Within PBE, ZnGeN2 (zinc germanium dinitride) (P3m1, no. 156) is found to have an a-axis length of 3.214 Å and a c-axis length of 5.357 Å.

The (001) surface of GaHg (P213) (8.6 Å film) was studied in PET-MAD-S 1.6 (machine-learned potential), where its γ_surf equals 0.05 J/m2.

The (11-20) facet of GaInBP3 (P3m1, no. 156) (slab thickness = 5.6 Å) was studied in HSEsol, where its conduction band minimum below the vacuum level equals 4.83 eV.

GaIn3Se4 (Cm, no. 8) was studied in PBE+D3(BJ), where its E_f equals -0.49 eV per atom.

The (111) facet of NiAl3 (Pm-3m, no. 221) (slab thickness = 8.9 Å) was studied in PBEsol (remark: doubtful: it includes the strain energy of another functional's geometry), where its γ_surf equals 0.85 J/m2.

TiHfS4 (Pc, no. 7) was studied in revPBE (remark: doubtful: it includes the strain energy of another functional's geometry), where its E_f equals -1.26 eV per atom.

Within r2SCAN, Ag substituting for Pd in PdAsP (Cc) (25% Ag) is found to have a calculated HOMO-LUMO gap of 0.000 eV.

Within PBE, Ti4CN3 (R-3m) is found to have an a-axis length of 3.017 Å, a c-axis length of 29.60 Å, a ρ_calc of 5.241 g/cm³, a mean nearest-neighbor separation of 2.127 Å and a smallest interatomic separation of 2.123 Å.

Within MACE-MPA-0+D3(BJ) (machine-learned potential), Zn2Cd2TeSe3 (Fmm2, no. 42) is found to have a bulk modulus B of 51 GPa.

Within PBE, neutral Mo on the Cu site in Al5CuMoW (P4/mmm, no. 123) (32 atoms per supercell) is found to have a density of electronic states g(E) within roughly 0.4 eV on either side of the Fermi level of 0.368 states/eV per atom.

Within LDA, Fe3Si (Fm-3m) is found to have an electron spin polarization in an energy window around EF of 25.73 % and a maximum local spin moment of 2.281 μ_B. In the lab, it shows an ordered moment of 1.2 μB (for Fe).

Within PBEsol, Mg substituting for Mn (site 2 of 2) in Mn3AgN (C222) (1 in 18) is found to have a density of electronic states g(E) within roughly 0.4 eV on either side of the Fermi level of 0.852 states/eV per atom, an electron spin polarization in an energy window around EF of -6.86 %, a net μ_spin per cell of 0.324 μ_B and a maximum local spin moment of 2.508 μ_B.